DFT results

compound  space group  case  method  remark  result  expt.
zircon-type scandium orthophosphate(110) surface  I4_1/amd  slab thickness = 4.7 Å  GGA-PBE  doubtful: it includes the strain energy of another functional's geometry  surface energy 0.69 J m-2  -
CoPt2Cu(110) surface  Pmmm  slab thickness = 8.6 Å  r²SCAN  -  total magnetic moment per atom 0.69 μB/atom  -
alpha-stannous oxide  P4/nmm  atomically thin sheet, thickness of 5 layers  LDA  -  calculated lowest direct band-gap energy E_dir 1.608 eV  bulk SnO (P4/nmm): smallest direct gap = 2.27 eV
wurtzite magnesium selenide(10-10) surface  -  slab thickness = 11.0 Å  GGA-PBEsol  -  VBM depth below vacuum 6.26 eV  -
GeBi2Te4  R3m  -  PET-OMat-S (machine-learned potential)  doubtful: it includes the strain energy of another functional's geometry  formation energy -0.17 eV atom⁻¹  GeBi2Te4 (R-3m): formation enthalpy = -114 kJ/mol
B2 nickel monoaluminide  Pm-3m  neutral Al antisite on the Ni site (AlNi), 32-atom simulation cell, Ni-rich chemical potentials  MACE-MPA-0 (machine-learned potential)  -  defect formation energy 3.24 eV  -
InGaSe2  Cm  atomically thin sheet, 1-layer slab  HSE06@PBE  -  calculated electronic band gap 2.39 eV  -
Cs2NF(100) surface  Imm2  slab thickness = 7.4 Å  r²SCAN  -  electron affinity χ 3.32 eV  -
FeCoB  Ima2  B-site C (CB), dopant: C, 25%  WC  -  density of states within about 0.4 eV of the Fermi energy 0.862 states/eV per atom; spin polarization around the Fermi energy -32.56 %; net μ_spin per cell 11.01 μ_B; maximum atom-resolved spin moment 1.868 μ_B  -
double perovskite Ba2ScNbO6  Fm-3m  Sc-site Sr (SrSc), substituted fraction x = 1/4  vdW-DF  doubtful: it includes the strain energy of another functional's geometry  energy of substitution 5.29 eV  -
2H-SiC  P63mc  (10-10) surface, 13.4 Å film, hydrogen-capped  GGA-PBE  -  electron affinity χ 2.30 eV  -
WZ gallium(III) arsenide(10-10) surface  -  slab thickness = 13.8 Å  rSCAN  -  electron affinity χ 3.99 eV  GaAs (cubic, F-43m): electron affinity = 4.07 eV
HgZnS2  P3m1  -  RPBE  doubtful: it includes the strain energy of another functional's geometry  formation energy -0.33 eV atom⁻¹  -
ZrMoN2  P-6m2  -  GGA-PBE  -  density of states within about 0.4 eV of the Fermi energy 0.472 states/eV per atom  -
SnSSe  Cm  -  HSE06@PBE  -  calculated electronic band gap 1.36 eV  SnSSe (alloy, P-3m1): band gap = 1.59 eV (nanostructure, diffuse reflectance)
Sr4Hf2ZrTiO12  P4/m  -  GGA-PBEsol  -  highest zone-center phonon frequency of the computed cell 836.8 cm^-1  -
Ti3MoN2(010) surface  Imm2  slab thickness = 8.3 Å  LDA  -  workfunction 3.83 eV  -
gamma-MoC  P-6m2  -  GGA-PBE  -  density of states within about 0.2 eV of the Fermi energy 0.212 states/eV per atom; mean Fermi speed 5.617 10⁵ m/s  -
rock-salt PbSe  Fm-3m  (001) surface, 9.2 Å film  GGA-PBEsol  -  average nearest-neighbor distance 2.957 angstrom; height difference between the highest and lowest nuclei in the film 5.981 angstrom; minimum interatomic distance 2.924 angstrom  -
NbO (niobium(II) oxide)  Pm-3m  (110) facet, slab thickness = 4.0 Å  GGA-PBE  doubtful: it includes the strain energy of another functional's geometry  surface energy 2.62 J m-2  -
zircon-type lutetium orthoarsenate  -  neutral vacancy on the As sublattice (VAs), supercell of 48 atoms  r²SCAN  -  average outward breathing displacement of the defect's nearest neighbours -0.429 angstrom; largest host-atom relaxation distance 1.792 angstrom  -
ScInN2  P4/mmm  -  revPBE  -  calculated electronic band gap 0.70 eV  -
WNb(010) surface  Cmmm  slab thickness = 4.6 Å  r²SCAN  -  density of states within about 0.2 eV of the Fermi energy 1.186 states/eV per atom  -
C14 CaMg2  -  -  r²SCAN  -  volume per atom 28.3 Å^3/atom  volume = 28.62 Å³/atom (diffraction)